With r2SCAN+D3(BJ), we obtain for 1T-tin diselenide (under an applied pressure of 2 GPa) an atomic volume of 25 Å³ per atom. When SnSe2 (P-3m1) at ambient pressure is measured, the volume is 25.73 Å³/atom (diffraction).
Calculations on Ba₄P₂S (Cmce) with DFT-HSE06 yield an atomic volume of 39 Å³ per atom.
Calculations on TiMoC (Pmn2₁) with PET-OMAD-S (machine-learned potential) yield an atomic volume of 12 Å³ per atom.
Calculations on Ti₃Pt₃Ge₂C (I-4m2) with mBEEF yield an atomic volume of 16 Å³ per atom.
With PET-MAD-S 1.6 (machine-learned potential), we obtain for LiTiRhGe (F-43m) an atomic volume of 14 Å³ per atom.
Calculations on ScCuS2 (P-421m) with MS1 yield an atomic volume of 18 Å³ per atom. In experiments on ScCuS2 (P3m1), the volume is 18.40 Å³/atom (diffraction).
Calculations on Hf₄Au₄InGa₃ (P-43m) (under an applied pressure of 2 GPa) with r2SCAN+D3(BJ) yield an atomic volume of 20 Å³ per atom.
With PET-MAD-S 1.6 (machine-learned potential), we obtain for CaSiF6 (Fm-3m) an atomic volume of 15 Å³ per atom.